Computed values

crystal, symmetry, system, theory, remark, result, expt.
Sr2ZnN2, I4/mmm, "+2% biaxial strain in the (100) plane, other dimensions held", GLLB-SC, doubtful, hole mass (harmonic mean over directions) 1.140 m_e, -
B20 NiSi, -, -, DFT-PBE, -, volume 12 Å³ per atom, NiSi (Pnma): volume = 12.15 Å³/atom (diffraction)
Ti2SSe2Te, P3m1, -3% biaxial strain in the (0001) plane, rev-vdW-DF2, -, volume 22 Å³ per atom, -
Fe3Pt, Pm-3m, -, PW91, doubtful, theoretical band gap 0.0 eV, -
SnSi6C7, R3m, -1% biaxial strain in the (11-20) plane, MACE-MPA-0 (machine-learned potential), -, volume 11 Å³ per atom, -
PbCuPF, P4/mmm, on the lattice of SnCuPF, DFT-r2SCAN, -, mean distance to the nearest neighbour 2.246 Å; mean distance from the Pb site to its 2 nearest neighbours 2.246 Å, -
TiF2Cl2, Cmmm, -1% biaxial strain in the (010) plane, r2SCAN+D3(BJ), doubtful, electron effective mass 1.43 electron masses, -
InGa4As5, Imm2, -, DFT-PBE, -, density 5.128 g/cm³; mean distance to the nearest neighbour 2.506 Å; lattice constant a 4.127 Å; lattice constant b 20.65 Å; lattice constant c 5.837 Å; mean distance from the As site to its 4 nearest neighbours 2.530 Å, -
NbS2, P63/mmc, -, PBE+D3(BJ), -, "resistivity times mean free path, ρλ (along c) 27.84 10⁻¹⁶ Ω m²", -
W2MoSi6, C222, -, MACE-MPA-0 (machine-learned potential), -, volume 13 Å³ per atom, -
NaInBr4, P3m1, on the lattice of AgInBr4, r2SCAN+D4, doubtful: the gap is so narrow that the bands may be crossed or inverted, theoretical smallest direct gap 0.197 eV, -
NbReS2Te2, P-6m2, at 4 GPa, DFT (LDA), -, density of states within about 0.2 eV of the Fermi level 0.959 states/eV per atom, -
ZrVSi2, Pmmm, -, DFT-PBEsol, -, theoretical band gap 0.0 eV, -
SrBaRu2O6, P4/mmm, -1.5% biaxial strain in the (001) plane, DFT-PBEsol, -, volume 12 Å³ per atom, -
ScBi2FeO6, R3, -, SevenNet-0 (machine-learned potential), -, volume 13 Å³ per atom, -
CsH2SbO4, P21, -2.25% biaxial strain in the (001) plane, revPBE, -, electron effective mass 0.73 electron masses, -